DFT results

NbTeSe (No. 11), (001) face by r2SCAN+D4 → surface energy σ 0.21 J/m^2
Y5BeS4 (No. 87) by DFT-r2SCAN → bulk elastic modulus 85 GPa
Bi2GeTe4 (R-3m) by DFT-HSE06 → calculated lowest direct bandgap 1.09 eV; vs lab value: band gap 0.18 eV
BaEr2O4 (Pnma) by DFT-HSE06 → ΔEf -3.45 eV atom⁻¹
Fe11O12 (No. 2), (010) face, on: anion by r2SCAN+U → energy of adsorption Ead of H bound to an anion -0.18 eV
Na3In2Sb3 (No. 63) by r2SCAN+rVV10 → mean atomic volume 29.9 Å³ per atom
wurtz-stannite Li2CdSnS4 by DFT-HSE06 → calculated lowest direct bandgap 3.06 eV, calculated band gap with SOC 3.04 eV; vs lab value: band gap 3.26 eV (powder, diffuse reflectance)
forsterite (Mg2SiO4) (No. 62), Mg-on-Si antisite (MgSi) by r2SCAN, against HSE06's band edges → donor depth below Ec 6.24 eV, energy separation between the deepest defect level and the nearest band edge 3.25 eV
sulvanite-type Cu3TaSe4 by DFT-r2SCAN → mean atomic volume 22.8 Å³ per atom
FeCo8Ni23 (No. 123) by DFT-r2SCAN → highest magnetic moment on any atom 3.03 μ_B, magnetization 1.21 T, magnitude of the spin polarization at the Fermi level 77 %, ferromagnetic stabilization energy relative to the lowest competing magnetic order 40 meV per magnetic atom
GdSbI6 (No. 5) by r2SCAN+rVV10 → density ρ 5.08 g/cm^3, formation energy ΔEcp relative to the most competing phases 4 meV per atom, atomization energy per atom 2.95 eV atom⁻¹
NiGe (No. 129) by DFT-PBEsol → net spin moment 0.00 μB/atom
Nb2Pd3Se8 (No. 55) by r2SCAN+rVV10 → density ρ 6.50 g/cm^3, formation energy ΔEcp relative to the most competing phases -37 meV per atom, atomization energy per atom 4.45 eV atom⁻¹
CdAl4As4S (R3m) by HSE06 with spin-orbit coupling where it matters, at 300 K → valence-band DOS effective mass md* from HSE06 0.68 m_0
GeAs4Te7 (No. 164) by r2SCAN+rVV10 → mean atomic volume 27.8 Å³ per atom
K2TiTeO6 (No. 163) by r2SCAN+rVV10 → net spin moment 0.00 μB/atom
SrGeN2 (No. 14) by r2SCAN+rVV10 → mean atomic volume 15.0 Å³ per atom
Rb2AgVS4 (No. 70) by a fit to the RPA's screening (on r2SCAN's bands) → inverse range of the dielectric screening 1.22 Å⁻¹
FeIr2 (Immm), (001) surface by DFT-r2SCAN → work function 4.28 eV
GeNbTe6 (No. 12), (40-1) face by r2SCAN+D4 → work function 4.31 eV
stannite Cu2HgGeS4 (I-42m), (001) surface by the study of adsorption in HSE06 (starting from r2SCAN's structures) → CO adsorption energy (HSE06) -0.42 eV
Cu2MgSiSeS3 (No. 8) by r2SCAN+rVV10 → bulk elastic modulus 80 GPa
V6MnGa (No. 200), (210) face by DFT-r2SCAN → surface energy σ 2.51 J/m^2
TiMnGa2 (No. 123), (111) face by DFT-r2SCAN (remark: on (111), next to Mn and Ti) → r2SCAN CH4(g) dissociative chemisorption barrier 1.15 eV, energy of the CH4 dissociation transition state with the r2SCAN functional 1.15 eV
YZr15Si16 (Cm) by DFT-r2SCAN → bulk elastic modulus 144 GPa
BaSiN2 (No. 64) by DFT-r2SCAN → ΔE for the lowest-energy site swap of two unlike atoms 9.39 eV
NiIn3 (P42/mnm) by r2SCAN+rVV10 → bulk elastic modulus 75 GPa
TbTiO3Cl (No. 12) by DFT-HSE06 (remark: 4f levels left out) → calculated band gap 4.94 eV
Al2Si2O7 (No. 15) by r2SCAN0 → net spin moment 0.00 μB/atom
cubic pyrochlore Y2Ge2O7 by DD-r2SCANH with spin-orbit coupling → bandgap difference (lowest direct − fundamental, DD-r2SCANH) 0.09 eV
NiGaO3 (No. 2) by DFT-r2SCAN → bulk elastic modulus 220 GPa
Nb2Cr2C3 (No. 166) by r2SCAN+rVV10 → net spin moment 0.00 μB/atom